{"formula": "Pb4SnSeTe4", "sg": "I4/mmm, no. 139", "xc": "GFN1-xTB (tight binding)", "elastic constant C44 [GPa]": 15.74, "Poisson's ratio (Hill average)": 0.282, "longitudinal speed of sound in a polycrystal [km/s]": 4.241, "transverse speed of sound in a polycrystal [km/s]": 2.337, "elastic Debye temperature [K]": 253.8}
{"formula": "Nb2RuTi3", "sg": "P63/mmc", "xc": "PET-OMat-S (machine-learned potential)", "elastic constant C44 [GPa]": 63.51, "Poisson's ratio (Hill average)": 0.301, "longitudinal speed of sound in a polycrystal [km/s]": 6.005, "transverse speed of sound in a polycrystal [km/s]": 3.201, "elastic Debye temperature [K]": 415.8}
{"formula": "Sr2CaPBi", "sg": "P4/mmm, no. 123", "case": "under an applied pressure of 1.5 GPa", "xc": "HSEsol", "calculated smallest direct gap [eV]": 0.329}
{"formula": "Nb3GeO6", "sg": "P6_322, no. 182", "case": "+1.6% biaxial strain parallel to (0001)", "xc": "r²SCAN", "volume [Å³/atom]": 14}
{"formula": "Zr4Ta4SiGe3", "sg": "Pm, no. 6", "xc": "HSE06", "density of states within about 0.4 eV of the Fermi level [states/eV per atom]": 0.405}
{"formula": "NiCu4Al2", "sg": "R-3m, no. 166", "case": "uniaxial strain ∥ [11-20]: +2.4%, transverse dimensions constant", "xc": "HSE06", "calculated band gap [eV]": 0.0}
{"formula": "UCoP2", "sg": "I4/mmm, no. 139", "xc": "HSE06", "density of states within about 0.2 eV of the Fermi level [states/eV per atom]": 0.444, "spin polarisation near the Fermi level [%]": -9.36, "largest spin moment on one atom [μB]": 1.456}
{"formula": "LiCoC2O6", "sg": "R-3, no. 148", "xc": "PBEsol", "volume [Å³/atom]": 8}
{"formula": "RbKCdO2", "sg": "I4mm", "case": "+3% biaxial strain in the (001) plane", "xc": "r²SCAN", "mean electron effective mass [m_e]": 0.69}
{"formula": "ordered SnS0.2Se0.8", "sg": "C2/m, no. 12", "case": "under an applied pressure of 3 GPa", "xc": "PBEsol", "reflectance at 589 nm [%]": 66.32, "refractive index at 589 nm": 4.684, "extinction coefficient at 589 nm": 4.829, "refractive index at 193 nm": 1.090, "extinction coefficient at 193 nm": 1.741}
{"formula": "CoNi5", "sg": "Amm2, no. 38", "xc": "EAM (force field)", "bulk modulus [GPa]": 163}
{"formula": "InGa3SbAs3", "sg": "P1, no. 1", "xc": "PET-OMat-S (machine-learned potential)", "lowest optical phonon at the zone centre (negative if imaginary) [cm⁻¹]": 42.98}
{"formula": "ZnMg5Se4Te2", "sg": "P3m1, no. 156", "xc": "PET-OMat-S (machine-learned potential)", "shear modulus (Hill average) [GPa]": 14.48, "Young's modulus (Hill average) [GPa]": 38.84, "elastic constant C11 [GPa]": 60.84, "elastic constant C12 [GPa]": 32.57, "elastic constant C13 [GPa]": 27.59, "elastic constant C33 [GPa]": 70.39}
{"formula": "GaAl6P4As3", "sg": "R3m, no. 160", "xc": "BEEF-vdW", "mean electron effective mass [m_e]": 0.34}
{"formula": "CaNi2As2", "sg": "P4/nmm", "case": "-4.5% biaxial strain in the (001) plane", "xc": "r²SCAN", "remark": "doubtful: the k-mesh, or the interpolation on it, may be too coarse", "density of states within about 0.2 eV of the Fermi level [states/eV per atom]": 0.544}
{"formula": "Hf3Co2Pt2Si5", "sg": "Pmm2, no. 25", "xc": "r²SCAN", "density [g/cm³]": 9.957, "mean distance to the nearest neighbour [Å]": 2.420, "lattice constant a [Å]": 4.058, "lattice constant b [Å]": 8.153, "lattice constant c [Å]": 5.969, "mean distance from the Pt site to its 8 nearest neighbours [Å]": 2.606}
{"formula": "ordered Zr1.5Ti1.5Ga", "sg": "P-6m2, no. 187", "case": "at the lattice parameters of Zr3Ti3Sn2", "xc": "BLYP", "remark": "doubtful: the average over energy may be far from the value at the Fermi level itself, and can even change the other way", "density of states within about 0.2 eV of the Fermi level [states/eV per atom]": 0.986}
{"formula": "CoCu3Sn4", "sg": "P-3m1", "xc": "r2SCAN+rVV10", "density of states within about 0.2 eV of the Fermi level [states/eV per atom]": 0.385}
{"formula": "Ba2SnTiO6", "sg": "Fm-3m", "case": "-1.5% uniaxial strain along [110]", "xc": "GW (G0W0@PBE)", "calculated band gap [eV]": 4.9}
{"formula": "Nb4Ti4Ru4Al3Ga", "sg": "P-43m, no. 215", "xc": "r²SCAN", "formation energy [eV/atom]": -0.4}
{"formula": "Sr4AuCu3", "sg": "Pmm2", "case": "on the lattice of Ca4AuCu3", "xc": "MS0", "density of states within about 0.2 eV of the Fermi level [states/eV per atom]": 0.521}
{"formula": "Sr3Hg2P4", "sg": "C2/m, no. 12", "xc": "PET-MAD-S 1.6 (machine-learned potential)", "remark": "without LO-TO splitting", "highest zone-center phonon frequency [cm-1]": 402}
{"formula": "CaAs4", "sg": "P2_1/c, no. 14", "xc": "vdW-DF3-opt1", "calculated smallest direct gap [eV]": 0.699}
{"formula": "Ag6Ge2O7", "sg": "P2_1, no. 4", "case": "-1% uniaxial deformation along [001]", "xc": "r²SCAN", "volume [Å³/atom]": 15, "measured": "unstrained Ag6Ge2O7 (P21): volume 14.50 Å³/atom (diffraction)"}
{"formula": "Ti8Fe6IrPt", "sg": "I4/mmm, no. 139", "case": "-2% biaxial strain parallel to (110)", "xc": "PET-MAD-S 1.6 (machine-learned potential)", "remark": "doubtful: the cell isn't fully relaxed", "energy relative to the unstrained cell [meV/atom]": -12.84, "mean in-plane stress, positive in tension [GPa]": -4.100}
{"formula": "In4Al3P5Bi2", "sg": "R3m, no. 160", "xc": "r²SCAN", "density [g/cm³]": 6.137, "mean distance to the nearest neighbour [Å]": 2.670, "lattice constant a [Å]": 3.791, "lattice constant c [Å]": 72.60, "mean distance from the Al site to its first shell of neighbours [Å]": 2.576}
{"formula": "BaBiCuTe3", "sg": "Cmcm, no. 63", "case": "at the lattice parameters of BaYCuTe3", "xc": "r²SCAN", "mean distance to the nearest neighbour [Å]": 2.878, "mean distance from the Bi site to its 6 nearest neighbours [Å]": 3.094}
{"formula": "Bi2Te3", "sg": "R-3m, no. 166", "case": "under an applied pressure of 2 GPa", "xc": "PET-OMAD-S (machine-learned potential)", "volume [Å³/atom]": 31, "measured": "Bi2Te3 (R-3m) at ambient pressure: volume 33.87 Å³/atom (diffraction)"}
{"formula": "ordered ZrS1.5Se0.5", "sg": "Fmm2, no. 42", "case": "under an applied pressure of 12 GPa", "xc": "rVV10", "longest distance from Se to its first shell of neighbours [Å]": 2.364, "change in volume [%]": -9.772}
{"formula": "Ta", "sg": "Cccm, no. 66", "xc": "r²SCAN", "remark": "doubtful", "lattice constant c [Å]": 14.65}
{"formula": "CO2", "sg": "Pbcn, no. 60", "xc": "vdW-DF3-opt2", "calculated band gap [eV]": 6.4}
{"formula": "CoNiCu3", "sg": "Cm", "case": "+1.8% shear strain between [001] and [010]", "xc": "PBEsol", "net magnetic moment [μB/atom]": 0.4}